HSE06 gives ordered Zr0.5Ti0.5I4 [C2] a computed direct band gap of 1.959 eV.
PBE gives MgCrF4 [Cmmm] a mean atomic volume of 12.2 Å³ per atom.
PBEsol predicts that LiScN2Br2 [P2_1/c] (constrained to the LiScN2Cl2 lattice) has a ⟨dNN⟩ of 1.909 Å and an avg. NN distance at the Br site (3 neighbors) of 2.520 Å.
LDA gives hcp elemental silver [P6_3/mmc] (+1% strain applied along the [0001] axis) (remark: without LO-TO splitting) an ω_max(Γ) of 181 cm⁻¹.
PBE predicts that WMoCuAl5 [P4/mmm] (biaxially strained by +3% in the (110) plane) has a strain energy per atom of 28.77 meV atom⁻¹ and an average in-plane stress (tensile positive) of 9.819 GPa.
r2SCAN predicts that Li4BiCo3O8 [C2/m] has a magnetic moment per atom of 0.25 Bohr magnetons per atom.
LDA gives zinc-blende GaAs [F-43m] a mean atomic volume of 22.3 Å³ per atom. In the lab, it shows a volume of 22.59 Å³/atom (diffraction).
r2SCAN gives a sheet of Sb2Se2Te (+1.5% biaxial strain in its plane) a hole effective mass (harmonic mean over directions) of 0.501 m_e.
AM05 gives ordered In0.4Ga0.2Al0.4P [Cm] (remark: doubtful: it includes the strain energy of another functional's geometry) a formation enthalpy of -0.36 eV atom⁻¹.
PBEsol predicts that anti-CdCl2-type caesium oxide (pressurized to 2 GPa) has a hole effective mass (harmonic mean over directions) of 1.340 m_e.
MACE-MPA-0 (machine-learned potential) gives Ta2AsP [Imm2] (-1% biaxial strain in the (001) plane) a strain energy per atom of 4.056 meV atom⁻¹ and an average in-plane stress (tensile positive) of -3.989 GPa.
PBE+D3(BJ) predicts that SbB5N6 [Amm2] has a mass per unit volume of 3.418 g/cm^3, a ⟨dNN⟩ of 1.502 Å, a lattice parameter along the a axis of 6.574 Å, a unit-cell parameter b of 2.603 Å, a c-axis lattice parameter of 14.75 Å and an avg. NN distance at the Sb site (3 neighbors) of 1.976 Å.
PBE predicts that W4SeS7 [Cm] (remark: doubtful) has an electron effective mass m* of 0.50 m_e.
HSE06@PBE predicts that Li8SiO6 (octalithium silicate) [P6_3cm] ([11-20]–[1-100] shear strain: +4.5%) has a computed direct band gap of 6.283 eV.
PBE+U predicts that GdTiB3C [Pbam] has a mean atomic volume of 10.3 Å³ per atom.
PBEsol predicts that TaNbC2 [P-6m2] (+2.25% biaxial strain in the (10-10) plane, other dimensions held) has a density of states at the Fermi energy of 0.859 states/eV per atom, a mean Fermi velocity ⟨vF⟩ of 3.517 10⁵ m/s, a strain energy per atom of 25.19 meV atom⁻¹ and an average in-plane stress (tensile positive) of 15.71 GPa.